Calculated properties

MnPd<sub>15</sub>S<sub>16</sub> [#12]
functional: r²SCAN
cell volume per atom: 17.5 Å³/atom

Y<sub>3</sub>Si<sub>2</sub> [#148]
functional: r²SCAN
cell volume per atom: 25.2 Å³/atom

HfPtGe [P63mc]
functional: r²SCAN
cell volume per atom: 18.7 Å³/atom

Ba2BiZnO6 [Fm-3m]
functional: r²SCAN
cell volume per atom: 14.3 Å³/atom

Zn<sub>16</sub>Ge<sub>15</sub>Sb<sub>32</sub>Po [#81]
functional: HSEsol
cell volume per atom: 28.3 Å³/atom

cadmium tin diarsenide [#160]
functional: r2SCAN+rVV10
cell volume per atom: 28.2 Å³/atom

Cr<sub>2</sub>Zr<sub>2</sub>SiO<sub>12</sub> [#60]
functional: BEEF-vdW
cell volume per atom: 17.0 Å³/atom

Na<sub>2</sub>La<sub>2</sub>Th<sub>5</sub> [#164]
functional: r2SCAN+rVV10
cell volume per atom: 33.1 Å³/atom

Zr<sub>2</sub>TlB<sub>3</sub> [#187]
functional: r²SCAN
cell volume per atom: 13.8 Å³/atom

Nd<sub>23</sub>Al<sub>6</sub>Zr<sub>5</sub>N<sub>24</sub> [#164]
functional: r²SCAN
cell volume per atom: 17.1 Å³/atom

Ba2CaH6 [P-3m1]
functional: r2SCAN+rVV10
cell volume per atom: 15.9 Å³/atom

LaMgPdGe<sub>2</sub> [#119]
functional: r²SCAN
cell volume per atom: 20.3 Å³/atom

Pd<sub>18</sub>P<sub>23</sub>S<sub>13</sub> [#1]
functional: r²SCAN
cell volume per atom: 18.2 Å³/atom

iron diselenide [#14]
functional: r2SCAN+rVV10
cell volume per atom: 16.0 Å³/atom
observed: FeSe2 (Pnnm): volume = 16.58 Å³/atom (diffraction)

Ti4AuAl11 [I4/mmm]
functional: r²SCAN
cell volume per atom: 15.5 Å³/atom

NaLiS [#129]
functional: r²SCAN
cell volume per atom: 17.4 Å³/atom